Calculated properties

Compound & Space group & System & expt. & Method & Remark & Result \\
\hline
spinel manganous ferrite & - & - & refractive index 2.3 (jacobsite, at 589 nm) & PBEsol+U & of the electrons alone, at long wavelengths, on the crystal relaxed again in that, with a U of 3.5 eV on Fe and 3.9 eV on Mn & refraction index 2.58; birefringence 0.000 \\
Zn2SiO4 & R-3 & - & a = 13.96, c = 9.34 Å (willemite) & vdW-DF-cx & - & a 13.984 Å; cell length c 9.314 Å \\
Mn$_{3}$S$_{12}$Sb$_{4}$Sm$_{2}$ & C2/m & - & - & SCAN & in its own antiferromagnetic order; 4f moments left out & net spin moment 0.00 μ_B/atom \\
inverse spinel magnesium ferrite & Imma & - & - & r2SCAN+rVV10 & - & a 5.876 Å; b-axis length 5.910 Å; cell length c 8.308 Å \\
β-gallium monosulfide & P6$_{3}$/mmc & - & a = 3.587, c = 15.492 Å (quoted experimental value) & OFR2 & - & a 3.574 Å; cell length c 15.896 Å \\
NiNb2O6 & Pbcn & - & band gap 2.2 eV (columbite-type orthorhombic) & r2SCAN0 & - & computed smallest direct gap 5.89 eV \\
orthorhombic CsErZnSe3 & #63 & - & optical gap 2.56 eV (for the face normal to the 10.9 Å axis, at an unstated temperature, by optical absorption, on a single crystal) & r2SCAN+D4 & 4f levels left out & computed smallest direct gap 2.67 eV \\
CdCl2-type nickelous iodide & R$\bar{3}$m & - & - & GGA-PBEsol & in its own antiferromagnetic order & net spin moment 0.00 μ_B/atom \\
rock-salt caesium fluoride & - & single point on the r2SCAN geometry & - & G₀W₀@r2SCAN & - & computed smallest direct gap 9.45 eV \\
cubic cesium sodium iron chloride & - & - & ordered moment 3.4 μB (for Fe, 1.5 K, neutron powder diffraction) & PBE+U & - & spin moment at the Fe site 4.00 μ_B \\
stibnite-type bismuth sulphide & - & - & - & AM05 & - & second-order elastic constant C$_{33}$ 60.0 GPa; second-order elastic constant C$_{44}$ 29.4 GPa; second-order elastic constant C$_{66}$ 3.5 GPa \\
orthorhombic plumbous bromide & - & geometry optimized at the r²SCAN+rVV10 level & formation enthalpy -277.4 kJ/mol (298 K) & RPA & - & E$_{f}$ -1.05 eV atom⁻¹ \\